DFT results

MoSi (space group Pm-3m) was studied in PBEsol, where its calculated band gap equals 0.00 eV.

Ba3In2WO9 (barium indium tungsten oxide) (space group #164) was studied in HSE06, where its calculated band gap equals 3.87 eV.

HoBiHg2O6 (holmium bismuth mercury oxide) (space group #148) was studied in r2SCAN (remark: 4f levels left out), where its calculated band gap equals 0.85 eV.

Ba2ZrTiO6 (barium zirconium titanium oxide) (space group #225) was studied in HSE06, where its calculated band gap equals 3.87 eV. When Ba2ZrTiO6 (alloy, Pm-3m) is measured, the band gap is 3.3 eV (diffuse reflectance).

RbNbBr6 (rubidium niobium bromide) (space group #216) was studied in HSE06, where its calculated band gap equals 2.21 eV.

CsLiF2 (cesium lithium fluoride) (space group #15) was studied in HSE06, where its calculated band gap equals 8.56 eV.

NaSnAs (sodium tin arsenide) (space group #186) (start: r²SCAN) was studied in GW (G₀W₀@r2SCAN), where its calculated band gap equals 0.97 eV. Measurements on NaSnAs (P63mc) find a band gap of 0.65 eV (powder, diffuse reflectance).

Pb2ThO4 (lead thorium oxide) (space group #123) was studied in HSE06, where its calculated band gap equals 2.72 eV.